DFT results

[MACE-MPA-0 (machine-learned potential)] cesium silver indium chloride double perovskite: lowest optical phonon at the zone centre (negative if imaginary) = 21.58 cm⁻¹
[GGA-PBEsol] V3Ni (Pm-3n): volume = 12 Å³/atom
[TPSS] AlB2-type zirconium diboride: density of states within about 0.2 eV of the Fermi level = 0.098 states/eV per atom
[GGA-PBEsol] RuO2 (ruthenium dioxide) (P42/mnm, No. 136), under 3 GPa (remark: without LO-TO splitting): highest zone-center phonon = 732 cm-1 [observed: RuO2 (rutile, P42/mnm) at ambient pressure: highest zone-centre phonon = 716 cm⁻¹ (single crystal, B2g, highest of Raman-active modes only, Raman scattering)]
[PBE+D3(BJ)] TaMo3Se8 (Imm2, No. 44), +1% isotropic strain within the (010) plane: longest distance from Ta to its first shell of neighbours = 2.574 Å, strain normal to the (010) plane = -0.421 %
[r²SCAN] Ge2InSbTe5 (P3m1, No. 156), [1-100] axis strained uniaxially by -0.8%: density of states within about 0.2 eV of the Fermi level = 0.274 states/eV per atom
[MACE-MPA-0+D3(BJ) (machine-learned potential)] VSnS4 (P3m1, No. 156): formation energy = -0.6 eV/atom
[GGA-PBEsol] Ta4VC5 (R-3m, No. 166): formation energy = -0.6 eV/atom
[r²SCAN] MoCoSi (F-43m, No. 216): density of states within about 0.2 eV of the Fermi level = 1.023 states/eV per atom, mean Fermi velocity = 1.957 10⁵ m/s, spin polarisation near the Fermi level = 85.57 %, largest spin moment on one atom = 0.494 μB
[GGA-PBEsol] Ir2GeSi2 (I4/mmm): lattice constant a = 4.076 Å, lattice constant c = 9.511 Å, density = 10.79 g/cm³, mean distance to the nearest neighbour = 2.499 Å, shortest distance from Ge to its first shell of neighbours = 3.107 Å, longest distance from Ge to its first shell of neighbours = 3.132 Å
[PBE+D3] LiAgClBr (P4/mmm), +1.2% biaxial strain in the (100) plane: volume = 22 Å³/atom
[PET-OMAD-S (machine-learned potential)] Ca4Ag2PbBi (R-3m, No. 166): lowest optical phonon at the zone centre (negative if imaginary) = 43.82 cm⁻¹
[GGA-PBE] GaNbTaO6 (P42nm, No. 102), under 7.5 GPa: lattice constant a = 4.672 Å, lattice constant c = 9.142 Å, density = 7.316 g/cm³, mean distance to the nearest neighbour = 1.973 Å, mean distance from the Nb site to its 6 nearest neighbours = 2.021 Å
[PBE+D3(BJ)] PdTe2 (P-3m1): resistivity times mean free path, ρλ (in the basal plane) = 12.06 10⁻¹⁶ Ω m², resistivity times mean free path, ρλ (along c) = 13.04 10⁻¹⁶ Ω m²
[GGA-PBE] TiHfC2 (P4/mmm, No. 123) (remark: without LO-TO splitting): highest zone-center phonon = 636 cm-1
[GGA-PBEsol] Cu2HgCl4 (I-42m, No. 121): shear modulus (Hill average) = 4.24 GPa, Young's modulus (Hill average) = 11.81 GPa, elastic constant C11 = 24.52 GPa, elastic constant C12 = 20.10 GPa, elastic constant C13 = 14.56 GPa, elastic constant C33 = 21.66 GPa
[GGA-PBE] HfTiMn3Fe (P63/mmc, No. 194): largest spin moment on one atom = 0.000 μB
[GGA-PBE] Li2AgAl (Fm-3m): lattice constant a = 6.288 Å, density = 3.973 g/cm³, mean distance to the nearest neighbour = 2.723 Å
[GGA-PBEsol] Bi3Sb2Te5 (R-3m, No. 166), under 4.5 GPa: density of states within about 0.2 eV of the Fermi level = 0.513 states/eV per atom
[PET-OMat-S (machine-learned potential)] alpha-CsCl (Pm-3m), +1.5% biaxial strain in the (001) plane: volume = 38 Å³/atom [observed: unstrained CsCl (Pm-3m): volume = 35.04 Å³/atom (diffraction)]
[GGA-PBE] monoclinic lanthanum tantalate: lattice constant a = 7.764 Å, lattice constant b = 5.590 Å, lattice constant c = 7.862 Å, density = 7.613 g/cm³, mean distance to the nearest neighbour = 2.040 Å, β of the conventional cell = 101.1 ° [observed: a = 7.701, b = 5.561 Å (monoclinic P21/c, ceramic, powder XRD, on the paper's own axes)]
[rev-vdW-DF2] wurtzite AlN (P63mc), -2.25% uniaxial strain along [11-20]: theoretical band gap = 4.5 eV [observed: unstrained AlN (2H, P63mc): band gap = 6.2 eV (direct)]
[SevenNet-0 (machine-learned potential)] K2TiMoO6 (Amm2) (remark: without LO-TO splitting): highest zone-center phonon = 787 cm-1
[PET-OMat-S (machine-learned potential)] HfZn2Ge (P4/mmm): lowest optical phonon at the zone centre (negative if imaginary) = 84.99 cm⁻¹
[modified Tersoff (force field)] hexagonal diamond Si (P63/mmc), +1.2% uniaxial strain along [1-100]: lowest optical phonon at the zone centre (negative if imaginary) = 188.2 cm⁻¹
[r²SCAN] Mg5SSe3Te (Imm2, No. 44): volume = 27 Å³/atom
[PET-OMat-S (machine-learned potential)] TiMoRe2 (Fm-3m, No. 225) (remark: without LO-TO splitting): highest zone-center phonon = 275 cm-1
[GFN1-xTB (tight binding)] Ga2Al2SbAs3 (Fmm2, No. 42), under 4 GPa: volume = 23 Å³/atom
[GGA-PBE] CsMnBi (P4/nmm, No. 129): volume = 37 Å³/atom
[r²SCAN] Ni (nickel): volume = 11 Å³/atom [observed: volume = 10.94 Å³/atom (diffraction)]
[r²SCAN] body-centered tetragonal zinc oxide: theoretical band gap = 1.2 eV [observed: ZnO (P63mc): band gap = 3.4 eV (0 K)]
[MACE-MPA-0 (machine-learned potential)] Zn3SeTe2 (C222, No. 21): bulk modulus = 48 GPa